At the HSE06@PBE level, t-Se shows a theoretical bandgap of 1.68 eV. Measurements on it find a band gap of 1.8 eV (298 K).

According to r²SCAN, Sr2HfZrO6 [I4/m] has a theoretical bandgap of 4.35 eV.

At the LDA (VWN) level, ordered Hf$_{0.5}$Ti$_{0.5}$Si$_2$ [Amm2, #38] shows a theoretical bandgap of 0.00 eV.

At the PBE level, CuAgIrCo [P3m1, #156] shows a theoretical bandgap of 0.00 eV.

At the HSE06 level, HfGeO$_4$ [P-4m2, #115] shows a theoretical bandgap of 2.73 eV.

According to PBE, WTaTi [Imma, #74] (-3.6% [001] uniaxial strain, lateral dimensions fixed) has a theoretical bandgap of 0.00 eV.

According to GW (G₀W₀@PBE), InGaO$_3$ [P6$_3$/mmc, #194] has a theoretical bandgap of 2.52 eV. In experiments on InGaO3 (β-Ga2O3 type, C2/m), the band gap is 3.3 eV (approximate).

At the PBEsol level, HfZrSn$_2$O$_6$ [P4/mmm, #123] shows a theoretical bandgap of 1.71 eV.

According to LDA, ferroelectric orthorhombic HfO$_2$ (+1% equibiaxial strain in (001)) has a theoretical bandgap of 4.19 eV. As measured, unstrained HfO2 (monoclinic, P21/c) has a band gap of 5.7 eV.

At the PBE level, O3-NaRhO2 [R-3m] (-1.5% biaxial strain in the (0001) plane) shows a theoretical bandgap of 1.35 eV. When unstrained NaRhO2 (R-3m) is measured, the band gap is 1.8 eV (298 K, UV-vis diffuse reflectance).

At the vdW-DF-cx level, PbZn [Pmma, #51] shows a theoretical bandgap of 0.00 eV.

At the LDA level, orthorhombic Sr$_2$Si shows a theoretical bandgap of 0.28 eV.

At the LDA level, FeW$_3$B$_8$ [P3m1, #156] shows a theoretical bandgap of 0.00 eV.

According to PBEsol, MoNbTi$_2$Si$_4$ [Pmm2, #25] has a theoretical bandgap of 0.00 eV.

According to HSE06, rock-salt CdO has a theoretical bandgap of 0.89 eV. When it is measured, the band gap is 0.84 eV (100 K, thermoreflectance).

According to HSE06@PBE, WMoSe4 [Pmma] (+2% biaxial strain in the (100) plane) has a theoretical bandgap of 1.16 eV. Measurements on Mo0.5W0.5Se2 (monolayer, P63/mmc) find an optical gap of 1.57 eV (monolayer, 300 K, photoluminescence).